Computed values

Q: What does DFT (PBEsol) give for BaPbTi2O6 (Pmm2) ((010) in-plane biaxial strain of +1.6%) (remark: doubtful)?
A: The average electron effective mass is 0.71 m_0.

Q: What does DFT (PBE) give for Ag2MnV3O8 (R3m) (remark: not the ground state)?
A: The average electron effective mass is 2.03 m_0.

Task: estimate the DFT (r2SCAN) result for BaSrTi2O6 (Amm2).
Answer: average electron effective mass 0.70 m_0

Q: What does PBEsol+D3 give for cubic zinc telluride ((001) in-plane biaxial strain of +1.2%)?
A: The average electron effective mass is 0.07 m_0.
Experimentally, unstrained ZnTe (F-43m) has an electron mass of 0.124 m_e.

Task: estimate the DFT (r2SCAN) result for Rb2LiVS4 (Fddd) (at the lattice parameters of Cs2LiVS4).
Answer: average electron effective mass 1.97 m_0

Q: What does DFT (PBE) give for Mg2Cd3S4Se (R3m)?
A: The average electron effective mass is 0.17 m_0.

Task: estimate the DFT (LDA) result for Al2InGaO6 (R3).
Answer: average electron effective mass 0.33 m_0

Task: estimate the DFT (r2SCAN) result for tetragonal zirconium oxysulfide.
Answer: average electron effective mass 0.43 m_0

Task: estimate the DFT (PBEsol) result for Al4PSbAs2 (I-4) (+2.4% biaxial strain in the (110) plane, other dimensions held) (remark: doubtful).
Answer: average electron effective mass 0.17 m_0

Task: estimate the GLLB-SC result for magnesium orthogermanate (Fd-3m) ((110) in-plane biaxial strain of +2%).
Answer: average electron effective mass 0.39 m_0

Q: What does DFT (r2SCAN) give for SrMgZnN2 (P2/c)?
A: The average electron effective mass is 0.17 m_0.

Task: estimate the DFT (PBEsol) result for Li3InF6 (Fm-3m).
Answer: average electron effective mass 0.67 m_0

Task: estimate the DFT (LDA) result for KAg2Cl3 (Immm).
Answer: average electron effective mass 0.30 m_0

Task: estimate the GFN1-xTB (tight binding) result for Mo4S4Se3Te (P3m1) (remark: doubtful: it relaxed to a cell whose proportions differ from the given one's by over 8%).
Answer: average electron effective mass 0.85 m_0

Task: estimate the DFT (r2SCAN) result for cesium cadmium bromide (P6_3/mmc).
Answer: average electron effective mass 0.33 m_0

Task: estimate the PBEsol+D3(BJ) result for zinc blende copper(I) chloride.
Answer: average electron effective mass 0.21 m_0
When CuCl (F-43m) is measured, the electron mass is 0.5 m_e (quoted handbook value).

Q: What does r2SCAN+rVV10 give for Sb3AsSe3 (R3m) (+2.4% [1-100] uniaxial strain, lateral dimensions fixed) (remark: doubtful)?
A: The average electron effective mass is 1.82 m_0.

Task: estimate the PBE+D3(BJ) result for InGa3Se4 (P3m1) ((0001) in-plane biaxial strain of -1%).
Answer: average electron effective mass 0.10 m_0

Q: What does rSCAN give for SnGeSSe (R3m)?
A: The average electron effective mass is 0.28 m_0.

Task: estimate the PBE+D3(BJ) result for Li3AgAuH5 (Imm2).
Answer: average electron effective mass 0.41 m_0

Task: estimate the DFT (PBEsol) result for magnesium diselenite (C2/c).
Answer: average electron effective mass 1.67 m_0

Task: estimate the DFT (PBEsol) result for Cs2Pt3S2Se2 (Fmm2) (-1% biaxial strain in the (001) plane) (remark: doubtful).
Answer: average electron effective mass 0.95 m_0

Task: estimate the DFT (PBE) result for defect chalcopyrite cadmium thioaluminate (I-4).
Answer: average electron effective mass 0.26 m_0

Q: What does DFT (PBEsol) give for scandium tantalate (I-4m2) ([100] axis strained uniaxially by +3%)?
A: The average electron effective mass is 0.47 m_0.